Computed values

At the rev-vdW-DF2 level, Cs2CdF2Cl2 (space group P4/mmm) shows a computed minimum direct band gap of 3.653 eV.
At the HSE06@PBE level, Ta3SbO10 (space group Pm) (+2.25% uniaxial strain along [010]) shows a computed minimum direct band gap of 2.724 eV.
According to SCAN, Cu2GaScO4 (space group P-3m1) has a computed minimum direct band gap of 2.007 eV.
Experimentally, unstrained CdTe (F-43m) has a band gap of 1.4 eV (298 K, direct). At the SCAN level, zincblende cadmium telluride (space group F-43m) (+2.4% biaxial strain in the (001) plane) shows a computed minimum direct band gap of 0.849 eV.
In the lab, SnO2 (P42/mnm) shows a band gap of 3.7 eV (n-type). According to rev-vdW-DF2, SnO2 (space group P3221) has a computed minimum direct band gap of 1.714 eV.
According to WC, Ba2SnTiO6 (space group Fm-3m) (-1% uniaxial strain along [001]) has a computed minimum direct band gap of 2.893 eV.
According to HSE06@PBE, Sr2BiTaO6 (space group Pmm2) has a computed minimum direct band gap of 3.262 eV.
At the GGA-PBEsol level, PbCdS2 (space group P3m1) (at 1 GPa) shows a computed minimum direct band gap of 1.772 eV.
According to HSE06@PBE, HfSiO4 (hafnium orthosilicate) (space group I41md) has a computed minimum direct band gap of 5.094 eV.
In the lab, unstrained SiC (3C, F-43m) shows a smallest direct gap of 5.8 eV (X5v-X1c critical point transition, assigned with band calculation, reflectivity). At the PBE0 level, 2H-silicon carbide (space group P63mc) (+1.5% biaxial strain in the (0001) plane) shows a computed minimum direct band gap of 5.536 eV.
According to PBE+D3(BJ), Ge3Si3N8 (space group C2) (+2.4% biaxial strain in the (010) plane) has a computed minimum direct band gap of 2.589 eV.
At the GW (G0W0 from PBE) level, InGa2AlO6 (space group R3) (+2.4% biaxial strain in the (0001) plane) shows a computed minimum direct band gap of 3.998 eV.
In the lab, BN (hexagonal layered, P63/mmc) shows a smallest direct gap of 6.36 eV (film, 300 K, photocurrent excitation spectroscopy). According to rev-vdW-DF2, BN (boron nitride) (space group Fmm2) (+2% uniaxial strain along [010]) has a computed minimum direct band gap of 4.504 eV.
At the GGA-PBE level, HfZr2TiO8 (space group Cm) (+1.5% biaxial strain in the (010) plane) shows a computed minimum direct band gap of 3.022 eV.
According to GGA-PBEsol, Ba2LaNbO6 (space group C2/m) (+1% biaxial strain in the (100) plane) has a computed minimum direct band gap of 3.016 eV.
At the HSE level, WMoO6 (space group Pmc21) shows a computed minimum direct band gap of 3.627 eV.
Measurements on FeAsS (P21/c) find a band gap of 0.78 eV. At the RPBE level, FeAsS (space group P21/c) (remark: doubtful) shows a computed minimum direct band gap of 0.863 eV.
According to HSE, CaCdZn2O4 (space group Amm2) (+3% biaxial strain in the (010) plane, other dimensions held) has a computed minimum direct band gap of 2.207 eV.
According to GGA-PBEsol, Ba2ZrTiO6 (space group Amm2) has a computed minimum direct band gap of 3.070 eV.
When unstrained InP (sphalerite, F-43m) is measured, the band gap is 1.35 eV (at Γ). According to WC, zincblende indium(III) phosphide (+2% biaxial strain in the (001) plane, other dimensions held) has a computed minimum direct band gap of 0.271 eV.
In experiments on SnS2 (CdI2 type (C6), P-3m1), the smallest direct gap is 2.88 eV (direct transition, optical absorption). According to HSE, SnS2 (tin(IV) sulfide) (space group I-42d) has a computed minimum direct band gap of 2.636 eV.
At the TPSS level, HfZrO4 (HZO) (space group P-4m2) shows a computed minimum direct band gap of 4.475 eV.
According to HSE06@PBE, MgLu2O4 (space group I4/mmm) (at 1.5 GPa) has a computed minimum direct band gap of 5.451 eV.
According to rev-vdW-DF2, Pb8S3Se5 (space group Pm) has a computed minimum direct band gap of 0.331 eV.